Computed values

crystal	space group	system	functional	remark	result	experimental value
SrCaNI	P63mc	-	DD-PBE0	-	calculated E_g (direct) 3.362 eV	-
LuHO2	P2_1/m	on the lattice of DyHO2	HSEsol	-	calculated E_g (direct) 5.273 eV	-
Sr3MoO6	P2_1/c	-1% biaxial strain in the (100) plane	HSE06	-	calculated E_g (direct) 3.912 eV	-
BiPTe3	R3m	-	HSE06+D3	-	calculated E_g (direct) 0.645 eV	-
lithium hexafluorostannate (Li2SnF6)	P321	-	r²SCAN+D3(BJ)-ATM	-	calculated E_g (direct) 6.473 eV	-
Sr2Pb4O4BrCl3	P1	-3% biaxial strain in the (001) plane, other dimensions held	LDA	-	calculated E_g (direct) 2.237 eV	-
C40H60N2O6	P-1	at 1 GPa	N12-SX	-	calculated E_g (direct) 1.716 eV	C40H60N2O6 (P-1): optical gap 1.91 eV (film, optical absorption)
BaCa2CdSi2O8	P-3m1	-	r²SCAN	-	calculated E_g (direct) 4.787 eV	-
AlIn2GaP3Sb	Pm	+0.8% biaxial strain in the (001) plane	B3LYP	-	calculated E_g (direct) 1.488 eV	-
B20 RuGe	P213	-	r²SCAN0	doubtful	calculated E_g (direct) 1.466 eV	band gap 0.15 eV (B20 cubic, ceramic, electrical resistivity)
Li2BaNb2O7	I4/mmm	on the lattice of Li2SrNb2O7	LDA	-	calculated E_g (direct) 1.903 eV	-
C8H12S4	P-1	-	r²SCAN+D3(BJ)-ATM	-	calculated E_g (direct) 1.715 eV	-
Ag2ZnSiO4	Pc	+1.5% biaxial strain in the (010) plane	DD-PBE0	-	calculated E_g (direct) 2.653 eV	-
Ge6SSe3Te2	P3m1	+1% biaxial strain in the (0001) plane	HSE06	-	calculated E_g (direct) 0.896 eV; hole eff. mass (directional harmonic avg.) 0.423 m_0; energy difference ΔE with respect to the unstrained lattice 1.382 meV atom⁻¹; average in-plane stress (tensile positive) 0.976 GPa	-
K2PdHg2Cl8	C2/m	+3% biaxial strain in the (100) plane, other dimensions held	TASK	-	calculated E_g (direct) 2.323 eV	-
In6WO12	R-3	+1.8% shear strain between [1-100] and [0001]	PBE0@PBE	-	calculated E_g (direct) 4.389 eV	-